CaScCu2Ge2 (space group P-3m1, No. 164), (11-20) surface, 4.2 Å thick film by HSE03 → calculated band gap Eg 0.00 eV
SrNi2Ga2 (space group I4/mmm, No. 139) by HSE → calculated band gap Eg 0.00 eV
Mg3Sc2SiO8 (space group Cm) by rigid-ion Morse (force field) → G_Hill 63.54 GPa, E_Hill 168.8 GPa, ν (Hill average) 0.328, speed of sound (longitudinal, polycrystalline) 8.556 km s⁻¹, transverse elastic wave velocity in the polycrystal 4.327 km s⁻¹, Debye temperature derived from elastic moduli 646.5 K
GaBi2 (space group I4/mmm, No. 139) by MACE-MPA-0 (machine-learned potential) → G_Hill 5.27 GPa, E_Hill 15.27 GPa, stiffness matrix element C11 50.85 GPa, stiffness matrix element C12 49.68 GPa, stiffness matrix element C13 49.00 GPa, stiffness matrix element C33 58.18 GPa
TiCoPt2Al2 (space group Pm, No. 6) by GGA-PBEsol → N(E) within ~0.4 eV of EF 0.684 states/eV per atom
TaZn3 (space group P63/mmc, No. 194), (0001) surface, 6.7 Å thick film by HSE → N(E) within ~0.2 eV of EF 0.699 states/eV per atom
chalcopyrite CdSnSb2, (110) surface, 18.4 Å thick film by DFT-LDA (remark: doubtful: it includes the strain energy of another functional's geometry) → γ_surf 0.60 J/m^2
Ge4S2SeTe (space group R3m, No. 160), neutral S-on-Se antisite, simulation box of 32 atoms by r²SCANh → calculated largest energy gap near the Fermi level 0.782 eV, calculated energy separation between the highest filled and lowest empty states 0.782 eV
Mg3Y3IrCuZn (space group P3, No. 143), neutral C interstitial defect, 27 atoms per supercell, pure elements as reference by MACE-MPA-0 (machine-learned potential) → formation enthalpy 0.95 eV
SrCu2O2 (space group Fddd, No. 70) by HSE → calculated largest energy gap near the Fermi level 3.211 eV, calculated energy separation between the highest filled and lowest empty states 3.211 eV [experimental value: SrCu2O2 (I41/amd): band gap 3.3 eV]
Y2SiSe (space group R-3m, No. 166), (10-10) surface, 4.7 Å thick film by r²SCAN+D3(BJ) → N(E) within ~0.2 eV of EF 0.575 states/eV per atom
TiMnRuAl (space group F-43m, No. 216), (110) surface, 8.4 Å thick film by MS-B86bl (remark: doubtful: it includes the strain energy of another functional's geometry) → γ_surf 2.14 J/m^2
TiIrZnGa (space group F-43m, No. 216), (110) surface, 12.9 Å thick film by HSE → calculated band gap Eg 0.00 eV
Ni7Cu2 (space group P-62m, No. 189), (10-10) surface, 17.6 Å thick film by GGA-PBEsol → N(E) within ~0.2 eV of EF 1.603 states/eV per atom, spin polarization around the Fermi energy -76.94 %, largest atomic spin magnetic moment 0.751 μ_B
VMoAs4 (space group Cm), Sn substituting for As (next to 3 As, 2 Mo and 1 V), 1 in 24 by HSE → substitutional energy 0.85 eV
WSi (space group P4/nmm, No. 129), (101) surface, 11.0 Å thick film by mBEEF → N(E) within ~0.2 eV of EF 0.339 states/eV per atom
CsZnAs (space group P-6m2, No. 187), (11-20) surface, 6.3 Å thick film by r²SCAN+SOC → ionization energy 3.53 eV
HfNb3C2N2 (space group Cm), (010) surface, 7.7 Å film by HSE → calculated band gap Eg 0.00 eV
magnesium bismuthide (space group R-3c, No. 167), (0001) surface, 14.3 Å thick film by LAK → ionization energy 5.03 eV
IrPt2, (10-10) film, about 12 Å thick ({211} on the underlying cubic axes), with Ni for the outermost Pt by HSE (remark: doubtful) → vacuum work function 4.77 eV
copper gallium telluride (space group P3m1, No. 156) by OFR2 → N(E) within ~0.4 eV of EF 0.253 states/eV per atom
Au3Ag7Al (space group P3, No. 143) by GGA-PBEsol → N(E) within ~0.4 eV of EF 0.287 states/eV per atom
WAl5 (space group C2/c, No. 15) by r²SCAN → lattice parameter along the a axis 8.481 angstrom, cell length b 4.895 angstrom, lattice constant c 9.188 angstrom
Ti2RuAl3 (space group P63/mmc, No. 194) by HSE → N(E) within ~0.4 eV of EF 0.577 states/eV per atom